First-principles data

## ordered BiSbS1.5Se1.5 (R3m), +0.5% uniaxial strain along [1-100]
revPBE+D3 results
computed E_gap: 0.30 eV

## ordered GaP0.5Sb0.5 (P-4m2), +1.5% biaxial strain in the (001) plane
PBE0 results
computed E_gap: 1.54 eV

## ordered InSe0.75S0.25 (R3m)
PBE+D3(BJ) results
computed E_gap: 0.21 eV

## LiI (P63mc), -1.5% biaxial strain in the (0001) plane
HSE03 results
computed E_gap: 5.28 eV
experimental value: LiI (P63mc): optical gap 6.12 eV (film, exciton spectrum)

## AlInO3 (Imma), +1% biaxial strain in the (010) plane
HSE06@PBE results
computed E_gap: 3.06 eV

## Ni3Co3Mn2 (P-4m2), +2% uniaxial strain along [001]
DFT (PBEsol) results
computed E_gap: 0.00 eV

## ordered Sn0.5Ge0.25Si0.25O2 (Cmm2)
HSEsol results
computed E_gap: 3.31 eV

## MoSeTe (P2_1/m), +1.6% biaxial strain in the (001) plane, other dimensions held
DFT-LDA results
computed E_gap: 0.00 eV